Simulation summary

At the SevenNet-l3i5 (machine-learned potential) level, Bi2CuKO6 [R32, rhombohedral] shows a volume of 14 Å³/atom. According to PBEsol, SnPbSSe [R3m, rhombohedral] has a volume of 26 Å³/atom. At the PET-OMat-S (machine-learned potential) level, Zn4S3Te [P3m1, trigonal] shows a volume of 22 Å³/atom. According to PBE, TiK2F6 [P-3m1, trigonal] has a volume of 16 Å³/atom. In the lab, it shows a volume of 14.63 Å³/atom (diffraction). At the PET-OMAD-S (machine-learned potential) level, WNbO4 [Cmmm, orthorhombic] shows a volume of 11 Å³/atom. At the PBEsol level, AlB3P4 [P-43m, cubic] shows a volume of 14 Å³/atom. At the PBE level, Nb2TiCN2 [P-3m1, trigonal] shows a volume of 11 Å³/atom. According to PBEsol, WC-type NbN [P-6m2] has a volume of 11 Å³/atom. Experimentally, it has a volume of 10.44 Å³/atom (diffraction).